formula, symmetry, case, theory, remark, result, experimental value
GeO₂Pb, No. 8, -, r²SCAN, doubtful: it includes the strain energy of another functional's geometry, formation enthalpy -1.15 eV per atom, -
N₆Sc₅Y, No. 12, -, GGA-PBEsol, -, lattice parameter along the a axis 13.99 Å; b 3.208 Å; c-axis length 6.424 Å; crystal density 4.708 g/cm3; mean distance to the closest neighbouring atom 2.212 Å; conventional unit cell angle β 103.3 deg, -
ScInO3, R3c, -, PW91, -, lowest optical phonon frequency at Γ (imaginary shown as negative) 130.9 cm-1, -
MgZn2O3, P3m1, -2% biaxial strain in the (0001) plane, CHGNet 0.3.0 (machine-learned potential), -, lowest optical phonon frequency at Γ (imaginary shown as negative) 46.98 cm-1, -
N₂NbZr, No. 123, -, r²SCAN, doubtful: it includes the strain energy of another functional's geometry, formation enthalpy -1.49 eV per atom, -
Mg₄O₇Zn₃, No. 166, "ε_[11̄00] = +1.5%, uniaxial", GGA-PBEsol, -, volume per atom 9.6 Å³ per atom, -
2H graphite (C), -, under biaxial strain of -0.8% in the (0001) plane, rSCAN, -, theoretical bandgap 0.00 eV, "unstrained C (graphite, P63/mmc): band gap 0.0 eV (0 K)"
rock-salt GeSe, Fm-3m, -, GGA-PBEsol, -, lattice parameter along the a axis 5.558 Å; crystal density 5.864 g/cm3; mean distance to the closest neighbouring atom 2.779 Å, "a = 5.73 Å (high-temperature cubic B1); GeSe (orthorhombic, Pnma): density 5.52 g/cm³"
BrCa₂Cl₅Cs₂, No. 65, -, DFT-LDA, doubtful: it includes the strain energy of another functional's geometry, formation enthalpy -2.62 eV per atom, -
Ba₃O₉Sn₂Ti, No. 123, under biaxial strain of -1.6% in the (100) plane, r²SCAN, doubtful, harmonic mean of the directional hole effective masses 1.316 m₀, -
Sr2RuNbO6, I4/m, -1.5% biaxial strain in the (001) plane, rSCAN, -, density of states within about 0.2 eV of the Fermi energy 0.283 states/eV per atom; spin polarization near EF -99.70 %; maximum local spin moment 0.818 Bohr magnetons, -
rock-salt TiC, Fm-3m, at 8 GPa, r²SCAN, -, lattice parameter along the a axis 4.291 Å; crystal density 5.033 g/cm3; mean distance to the closest neighbouring atom 2.146 Å; minimum first-shell coordination distance d_min of C 2.146 Å; longest C bond length in the first coordination shell 2.146 Å; relative change in volume ΔV/V0 -2.853 %, "TiC (Fm-3m) at ambient pressure: a = 4.328 Å (diffraction), density 4.9 g/cm³ (fibre)"
PtNiSi2, Pmn21, -, r²SCAN, -, density of states within about 0.2 eV of the Fermi energy 0.244 states/eV per atom, -
GeSn, No. 160, -, PBE+D3(BJ), -, volume per atom 30.0 Å³ per atom, -
Hf2Ta3NbC6, Cm, -, MACE-MPA-0 (machine-learned potential), -, formation enthalpy -0.79 eV per atom, -
CoF₇GaLi₂, No. 74, -, r²SCAN, -, maximum local spin moment 2.770 Bohr magnetons, -
zinc-blende ClCu, No. 216, under biaxial strain of -0.75% in the (110) plane, GFN1-xTB (tight binding), without LO-TO splitting, highest phonon wavenumber at q = 0 (without LO–TO splitting) 221 cm-1, "unstrained ClCu (F-43m): highest zone-centre phonon 166 cm⁻¹ (4.2 K, inelastic neutron scattering)"
Sn3SiC2, P3m1, on the lattice of Ge3SiC2, rev-vdW-DF2, -, mean distance to the closest neighbouring atom 2.084 Å; average distance from the Sn site to the atoms in its nearest-neighbour shell 2.155 Å, -
Mg₆O₁₂STe, No. 148, -, PBE0@PBE, -, theoretical bandgap 5.71 eV, -
NbReTe₄, No. 187, P = 4 GPa, rev-vdW-DF2, -, density of states within about 0.2 eV of the Fermi energy 0.817 states/eV per atom, -
Mo₄S₅Se₃, No. 156, under biaxial strain of +1% in the (0001) plane, PBE+D3(BJ), -, theoretical bandgap 0.30 eV, -
Co6PtNi, P-6m2, -1% uniaxial strain along [11-20], GGA-PBEsol, -, "density of states within about 0.2 eV of the Fermi energy 0.703 states/eV per atom; spin polarization near EF -51.70 %; maximum local spin moment 1.677 Bohr magnetons; E_strained − E_unstrained 1.106 meV/atom; σ (uniaxial, tension positive) -3.276 GPa", -
Ge₂NbTi, No. 65, -, LAK, -, density of states within about 0.2 eV of the Fermi energy 0.422 states/eV per atom, -
Sc2InAlN4, Cm, at 10 GPa, AM05, -, electron effective mass m* 0.53 m₀, -
Na₇Pt₄Sb, No. 146, -, MACE-MPA-0 (machine-learned potential), -, lowest optical phonon frequency at Γ (imaginary shown as negative) 28.22 cm-1, -
O₃PbZr, No. 38, under biaxial strain of -1.6% in the (010) plane, GGA-PBEsol, -, volume per atom 14.2 Å³ per atom, unstrained O3PbZr (Amm2): volume 14.36 Å³/atom (diffraction)
MoFeB8, C2/m, -, r²SCAN, doubtful: it includes the strain energy of another functional's geometry, formation enthalpy -0.09 eV per atom, -
MgZn3O4, Imm2, -, r²SCAN, -, theoretical bandgap 1.67 eV, "Mg0.25Zn0.75O (alloy, wurtzite, P63mc): band gap 3.8 eV (film, 300 K, optical absorption)"
AlAsBN, No. 160, P = 2 GPa, r²SCAN+rVV10, -, lattice parameter along the a axis 2.972 Å; c-axis length 39.10 Å; crystal density 4.222 g/cm3; mean distance to the closest neighbouring atom 1.877 Å; minimum first-shell coordination distance d_min of Al 1.822 Å; longest Al bond length in the first coordination shell 1.921 Å, -
BrINbO, -, "two-dimensional (2D) nanosheet, -1.5% in-plane biaxial strain", GGA-PBE, -, E_vac − E_CBM 4.52 eV, -
BaSe₆SrTi₂, No. 123, P = 2 GPa, GGA-PBE, -, lattice parameter along the a axis 5.005 Å; c-axis length 9.989 Å; crystal density 5.274 g/cm3; mean distance to the closest neighbouring atom 2.701 Å; minimum first-shell coordination distance d_min of Ti 2.484 Å; longest Ti bond length in the first coordination shell 2.510 Å, -
GeO₃Si, -, "two-dimensional (2D) nanosheet, keeping the GeTiO₃ lattice", GGA-PBE, -, E_vac − E_CBM 1.97 eV, -